Simulation summary

Within DFT (r2SCAN), the (100) surface plane of ordered Ta0.5Nb0.5C (#129) (film thickness 9.4 Å) is found to have a work function of 3.85 eV. Within HSEsol, Bi_Te (site 2 of 4) in a sheet of TaMoTe4 (1/24 substitution) (remark: doubtful) is found to have a work function of 5.05 eV. Within r2SCAN+SOC, the (101) surface plane of Pt3Ga (#140) (film thickness 6.7 Å) (remark: doubtful: the cells may differ in a second way, such as a distortion that only some of them made, so their differences needn't come from the stated change) is found to have a work function of 5.22 eV. Within DFT-PBEsol, the (100) surface plane of RuIr2Co (#139) (film thickness 3.7 Å) is found to have a work function of 5.37 eV. The (001) surface of Sc6Ru5Co (Immm) (20.0 Å film) was studied in hybrid DFT (HSE06), where its work function equals 4.10 eV. Within DFT (LDA), the (10-10) surface plane of Ca3CuIn3Si2 (#189) (film thickness 6.2 Å) is found to have a work function of 3.60 eV. The (110) surface of Sc2HfGa (P4/mmm) (9.0 Å film) was studied in MS-PBEl, where its work function equals 3.55 eV. Within hybrid DFT (HSE06), a (11-20) film of Mn2FeCo (about 7 Å thick, with Ni for the outermost Mn) (remark: doubtful) is found to have a work function of 3.92 eV. The (010) surface plane of Sc2WBiO8 (#65) (film thickness 10.3 Å) was studied in r2SCAN+rVV10, where its work function equals 6.02 eV. The (11-20) surface plane of CaPtAl2 (#160) (film thickness 10.8 Å) was studied in DFT (r2SCAN), where its work function equals 3.95 eV. Within DFT (r2SCAN), the (100) surface plane of Sr2IrO3 (#71) (film thickness 3.6 Å) (remark: doubtful) is found to have a work function of 2.24 eV. Within DFT-PBEsol, a film with its surfaces parallel to the (100) planes of W3Al8 (film thickness ca. 13 Å, Miller indices {320} referred to the underlying tetragonal lattice) is found to have a work function of 4.19 eV. A film with its surfaces parallel to the (010) planes of Ca2PtP (ca. 9 Å thick, in the ordered crystal's own setting) was studied in HISS (remark: doubtful: this k-mesh is coarse for a metal), where its work function equals 3.01 eV. Within DFT (r2SCAN), the (110) surface of Pd4AuZn5 (P4/mmm) (8.1 Å film) is found to have a work function of 4.60 eV. The (110) surface plane of Sr3Cu2In4 (#12) (film thickness 4.3 Å) was studied in DFT (r2SCAN), where its work function equals 2.79 eV. Within DFT (LDA), the (010) surface plane of WPt2Ge3 (#26) (film thickness 9.3 Å) is found to have a work function of 4.92 eV. Within DFT (r2SCAN), the (11-20) surface plane of Ca2Ni3CuSi2 (#156) (film thickness 4.0 Å) is found to have a work function of 3.71 eV. Within SOGGA, the (100) surface plane of Ir3Cu4Al3 (#10) (film thickness 22.5 Å) (remark: doubtful: the cells may differ in a second way, such as a distortion that only some of them made, so their differences needn't come from the stated change) is found to have a work function of 4.59 eV. Within r2SCAN+SOC, the (11-20) surface plane of ordered Ba0.5Sr0.25Ca0.25 (#160) (film thickness 4.2 Å) is found to have a work function of 2.42 eV. The (11-20) surface plane of U2PN2 (#164) (film thickness 3.7 Å) was studied in DFT (LDA), where its work function equals 3.20 eV. Within vdW-DF3-opt1, the (100) surface plane of Mg4Zr5 (#139) (film thickness 14.1 Å) is found to have a work function of 3.50 eV. Within r2SCAN+SOC, the (001) surface plane of PtCuAl4 (#12) (film thickness 21.1 Å) is found to have a work function of 4.52 eV. Within DFT (r2SCAN), the (11-20) surface plane of hcp gold (film thickness 8.6 Å) (remark: doubtful: the k-mesh, or the interpolation on it, may be too coarse) is found to have a work function of 4.98 eV. In the lab, Au (Fm-3m) shows a work function of 5.3 eV. Within mTASK, the (001) surface plane of MgGa12 (#204) (film thickness 3.9 Å) is found to have a work function of 3.96 eV. Within DFT (LDA), a film with its surfaces parallel to the (110) planes of ScPt2In (thickness ≈ 7 Å, Cd substituted for the outermost In) (remark: doubtful) is found to have a work function of 4.40 eV. Within DFT (r2SCAN), the (110) surface plane of V5Cr4 (#139) (film thickness 18.4 Å) is found to have a work function of 4.92 eV. Within TASK, the (010) surface plane of TiMo3 (#65) (film thickness 4.5 Å) is found to have a work function of 4.20 eV. Within HISS, the (110) surface plane of Sc2ZnGa (#225) (film thickness 9.3 Å) is found to have a work function of 3.95 eV. Within mTASK, the (010) surface plane of gallium(II) sulfide (#58) (film thickness 9.3 Å) is found to have a work function of 4.67 eV. Experiment gives GaS (P63/mmc) a work function of 5.8 eV (ultraviolet photoemission in ultrahigh vacuum). Within hybrid DFT (HSE06), F substituting for Cl in a sheet of OsO2Cl2 (1 in 8) (remark: doubtful: this k-mesh is coarse for a metal) is found to have a work function of 7.62 eV. The (111) surface plane of Co8N (#225) (film thickness 16.4 Å) was studied in HISS (remark: doubtful: this k-mesh is coarse for a metal), where its work function equals 4.66 eV. Within SOGGA, the (110) surface plane of La2YNi (#99) (film thickness 7.4 Å) is found to have a work function of 2.78 eV.